r²SCAN gives Mo3Re3Si2B (#189) a ΔH_f of -0.26 eV atom⁻¹. r2SCAN+rVV10 predicts that Y8C3I9 (#12) has a ΔH_f of -1.24 eV atom⁻¹. r2SCAN+rVV10 gives MgTe3 (Im-3m) a ΔH_f of -0.41 eV atom⁻¹. r²SCAN gives LiNbO3-type LiOsO3 (R3c) a ΔH_f of -1.52 eV atom⁻¹. PBEsol predicts that NaLiY2O4 (#5) has a ΔH_f of -2.91 eV atom⁻¹. r2SCAN+rVV10 predicts that YGa2 (P6/mmm) has a ΔH_f of -0.79 eV atom⁻¹. When it is measured, the formation enthalpy is -204 kJ/mol (give or take 0.024, by direct synthesis calorimetry). r²SCAN predicts that Zr3C2 (#167) has a ΔH_f of -0.72 eV atom⁻¹. PBEsol predicts that Sc2TiN3 (#164) has a ΔH_f of -2.03 eV atom⁻¹. r2SCAN+rVV10 gives Cs3Bi (#225) a ΔH_f of -0.54 eV atom⁻¹. r²SCAN gives RuIrInSn3 (#160) a ΔH_f of -0.16 eV atom⁻¹. HSE06 gives LiHg2TaF8 (P-1) a ΔH_f of -2.67 eV atom⁻¹. r²SCAN predicts that ThZrPt (F-43m) has a ΔH_f of -0.47 eV atom⁻¹. r2SCAN+rVV10 predicts that Rb2CdSiTe4 (#121) has a ΔH_f of -0.75 eV atom⁻¹. r2SCANh predicts that Rh2TiGa (#225) has a ΔH_f of -1.03 eV atom⁻¹. HSE06 predicts that Ca2TiO4 (#55) has a ΔH_f of -3.16 eV atom⁻¹. r2SCAN+rVV10 gives BeAs (#129) a ΔH_f of 0.08 eV atom⁻¹.